- wurtzite Si$_{0.5}$Ge$_{0.5}$ [#186], under 4 GPa pressure: HSE06 calculated lowest direct bandgap 1.210 eV
- Mo$_2$RuCu [#65], at the lattice parameters of Ta$_2$RuCu: r2SCAN ⟨d$_{NN}$⟩ 2.747 Å, average Mo-site bond length (12 nearest neighbors) 2.795 Å
- CsMg$_4$P$_2$As [#123]: PBEsol formation enthalpy -0.7 eV atom⁻¹
- ordered BeS$_{0.5}$Se$_{0.5}$ [#115], under 8 GPa pressure: PET-OMat-S (machine-learned potential) V/N 15 Å³ per atom
- Ba3SiSe3SO [Cm]: r2SCAN V/N 30 Å³ per atom
- VSnS$_2$Se$_2$ [#164], at the lattice parameters of NbSnS$_2$Se$_2$: rVV10 lowest optical phonon frequency at Γ (imaginary shown as negative) 24.46 1/cm
- CsNdO$_2$ [#166]: r2SCAN V/N 20 Å³ per atom; vs experiment: CsNdO2 (P63/mmc): volume = 20.03 Å³/atom (diffraction)
- zinc-blende ZnTe, -1.5% biaxial strain parallel to (001): PET-MAD-S 1.6 (machine-learned potential) V/N 28 Å³ per atom; vs experiment: unstrained ZnTe (F-43m): volume = 28.22 Å³/atom (diffraction)
- TiV$_2$Ru [#216]: SevenNet-0 (machine-learned potential) (remark: without LO-TO splitting) maximum zone-center phonon frequency (no LO-TO splitting) 167 1/cm
- alpha-NaFeO2-type SrHfN2 [R-3m]: LDA V/N 14 Å³ per atom
- HfPtTi2S8 [P3m1]: rVV10 lowest optical phonon frequency at Γ (imaginary shown as negative) 20.89 1/cm
- CsYHgF$_6$ [#149], [0001] axis strained uniaxially by -1%: r2SCAN mean ε$_{trans}$ 0.195 %
- La2NiGa3 [Pmm2]: HSE06 formation enthalpy -0.7 eV atom⁻¹
- NiCoO$_2$ [#166]: PBEsol+DMFT largest long-lived d-shell local moment in the paramagnetic state 0.501 μ_B, largest equal-time local magnetic moment of any d shell 1.083 μ_B, quasiparticle mass enhancement 1/Z 2.803
- BiCuO$_4$ [#65], (001) in-plane biaxial strain of +1%, no out-of-plane cell relaxation: PBEsol lowest optical phonon frequency at Γ (imaginary shown as negative) 121.8 1/cm
- chalcopyrite magnesium germanium arsenide: PET-OMAD-S (machine-learned potential) V/N 25 Å³ per atom
- Ga3Al4Sb7 [R3m]: PET-MAD-S 1.6+D3(BJ) (machine-learned potential) C44 23.11 GPa, VRH Poisson's ratio 0.280, Vickers hardness predicted by an empirical model 4.055 GPa, longitudinal wave velocity of the polycrystalline aggregate 4.273 km s⁻¹, isotropic aggregate V$_S$ 2.361 km s⁻¹, Debye temperature (elastic) 255.6 K
- Sr$_2$Ca$_2$Bi$_2$S [#139]: PET-MAD-S 1.6 (machine-learned potential) VRH shear modulus G 26.58 GPa, Hill-averaged Young's modulus 63.57 GPa, C11 87.53 GPa, C12 6.41 GPa, C13 10.61 GPa, C33 83.17 GPa
- Y2ScNa3O6 [C2/m, no. 12]: PBEsol V/N 13 Å³ per atom
- HfZr$_2$TiO$_8$ [#6], +2% biaxial strain parallel to (001): DSH calculated VBM–CBM gap 7.1 eV
- Sr$_4$AsSbBr$_2$ [#10]: PET-MAD-S 1.6 (machine-learned potential) V/N 35 Å³ per atom
- BaSrCo$_2$Ga$_2$Sn$_4$ [#38], at the lattice parameters of BaSrPt$_2$Ga$_2$Sn$_4$: PBEsol DOS within ~0.2 eV of E$_F$ 0.693 states/eV per atom
- ordered Sn$_{0.125}$Si$_{0.375}$Ge$_{0.5}$ [#156]: PBEsol+SOC DOS within ~0.2 eV of E$_F$ 0.103 states/eV per atom
- Cr$_3$Bi$_2$ [#166]: PET-OMat-S (machine-learned potential) V/N 19 Å³ per atom
- Hf3SnO8 [C2/m]: GAM calculated lowest direct bandgap 2.690 eV
- PbTe2 [I4/mcm]: sX-LDA calculated VBM–CBM gap 0.0 eV
- Y$_2$ZnAlC [#123]: HSE06 formation enthalpy -0.4 eV atom⁻¹
- CdZn$_4$SSe$_4$ [#44]: PET-OMAD-S (machine-learned potential) formation enthalpy -0.7 eV atom⁻¹
- Cd$_3$Zn$_4$Se$_7$ [#160], +2% biaxial strain parallel to (0001): r²SCAN+D4 V/N 26 Å³ per atom
- Pt$_2$Pd$_2$CoNi$_3$ [#12]: PET-OMat-S (machine-learned potential) Debye temperature (elastic) 351.3 K
- dimolybdenum nitride (Mo$_2$N) [#194]: r²SCAN-L V/N 12 Å³ per atom; vs experiment: Mo2N (I41/amd): volume = 11.76 Å³/atom (diffraction)
- MgAg$_2$SiTe$_4$ [#121], -1% biaxial strain parallel to (100): HSE06 calculated VBM–CBM gap 1.4 eV